Computed values

Compound  Symmetry  System  Method  Remark  Volume [Å³ per atom]  experiment
BaYAlO4  I4mm, no. 107  -  SevenNet-l3i5 (machine-learned potential)  -  13.6  -
Nb2Ti4Mo3  P-3m1  -  DFT-PBEsol  -  16.0  -
HfFePd6  P4/mmm, no. 123  -  DFT-PBEsol  -  14.7  -
RbAgBr3  I4/m  +1% uniaxial strain along [100]  PET-MAD-S 1.6 (machine-learned potential)  doubtful  31.2  -
InAl3As2P2  P3m1, no. 156  uniaxial strain ∥ [11-20]: -1.5%  DFT-PBEsol  -  22.7  -
PdNi  Cmcm, no. 63  AFM stacking of FM (100) layers  DFT-r2SCAN  -  13.0  -
hexagonal Gd2O3  P-3m1, no. 164  -  rigid-ion Morse (force field)  -  14.9  Gd2O3 (Ia-3): volume = 15.70 Å³/atom (diffraction)
Au2In2C3  R3m  -  DFT-PBEsol  -  16.4  -
stannite Cu2HgSnTe4  -  +1.5% isotropic strain within the (100) plane  DFT-PBEsol  -  29.8  -
Ba7In3O2  Cmmm, no. 65  -  DFT-PBEsol  -  31.9  -
wurtzite ZnTe  P63mc, no. 186  +3% isotropic strain within the (11-20) plane  PBEsol+D3  -  29.1  unstrained ZnTe (P63mc): volume = 27.59 Å³/atom (diffraction)
K4CdZnSn2  C2/m, no. 12  C2/m configuration, 100% heteroatomic pairs  DFT-r2SCAN  -  36.6  -
Nb5Sn3C  P63/mcm, no. 193  -  DFT-PBEsol  -  17.2  -
SrPtSn3  I4mm  -  PET-OMat-S (machine-learned potential)  -  27.1  -
CaTl2I4  C2/m  -  DFT-r2SCAN  -  42.4  -
In6Al3GaP10  Pm  -4.5% biaxial strain in the (100) plane  DFT-PBEsol  -  21.9  -